{"formula": "SrCaVO4", "sg": "I4mm, #107", "xc": "MACE-MPA-0 (machine-learned potential)", "bulk elastic modulus [GPa]": 126}
{"formula": "SbTaF8", "sg": "Cmmm, #65", "xc": "PBE", "theoretical band gap [eV]": 2.51}
{"formula": "BSb", "case": "sheet", "xc": "PBEsol+D3(BJ)", "theoretical band gap [eV]": 0.40}
{"formula": "AgCuNiSn", "sg": "Pmm2, #25", "case": "-1.5% uniaxial strain along [001]", "xc": "PBE", "density of states N(E) averaged over approximately EF ± 0.2 eV [states/eV per atom]": 0.440, "energy difference ΔE with respect to the unstrained lattice [meV per atom]": 0.917, "uniaxial normal stress (compression negative) [GPa]": -1.170}
{"formula": "B2 RuAl", "sg": "Pm-3m", "xc": "r2SCAN", "volume [Å³ per atom]": 13.3, "experiment": "volume 13.39 Å³/atom (diffraction)"}
{"formula": "rhombohedral lanthanum orthoferrite", "sg": "R-3c, #167", "case": "-1.5% biaxial strain in the (0001) plane", "xc": "CHGNet 0.3.0 (machine-learned potential)", "energy difference ΔE with respect to the unstrained lattice [meV per atom]": 4.586, "mean in-plane stress σ∥ (positive = tensile) [GPa]": -3.962}
{"formula": "Nb2CrCo9", "sg": "P63mc", "xc": "PBE", "formation energy per atom [eV/atom]": -0.04}
{"formula": "Te", "sg": "Pm-3m", "case": "started as Pmma", "xc": "r²SCAN+D3(BJ)", "density of states N(E) averaged over approximately EF ± 0.4 eV [states/eV per atom]": 0.557, "ΔE (vs. Pm-3m phase) [meV per atom]": -0.10}